First-principles data

Ba$_2$(O$_2$)F$_2$ [C2/m] by r2SCAN => average volume per atom 18 A^3/atom
LaAgAsO [P4/nmm] by r2SCAN => average volume per atom 20 A^3/atom
VRh$_2$Pt [P4/mmm] by r2SCAN => average volume per atom 14 A^3/atom
La2Pd4Sn3Ge [P-4m2] by r2SCAN => average volume per atom 22 A^3/atom
La3FeSn [P4mm] by r2SCAN => average volume per atom 29 A^3/atom
Na$_2$DyMoO$_4$(PO$_4$) [Ibca] by r2SCAN => average volume per atom 14 A^3/atom
GdNpSe$_4$ [Imm2] by r²SCAN+rVV10 => average volume per atom 25 A^3/atom
LaMgPd$_4$Ga$_2$ [R$\bar{3}$m] by r2SCAN => average volume per atom 18 A^3/atom
SrFePuO5 [C2/c] by r²SCAN+U => average volume per atom 15 A^3/atom
GdAg$_3$Cl$_6$ [C2] by r²SCAN+rVV10 => average volume per atom 25 A^3/atom
CsMgNpF$_6$ [Imma] by r2SCAN => average volume per atom 17 A^3/atom
LaCuGa$_2$ [Cmmm] by r2SCAN => average volume per atom 20 A^3/atom
YbCoIn$_5$ [P4/mmm] by r2SCAN => average volume per atom 22 A^3/atom; vs lab value: volume = 22.07 Å³/atom (diffraction)
MnTeO$_4$ [Cmmm] by r²SCAN+U => average volume per atom 12 A^3/atom
BaLaO$_2$Cl [P4mm] by r²SCAN+rVV10 => average volume per atom 25 A^3/atom
Na3Rh(NO2)6 [R-3m] by r2SCAN => average volume per atom 12 A^3/atom; vs lab value: volume = 12.32 Å³/atom (diffraction)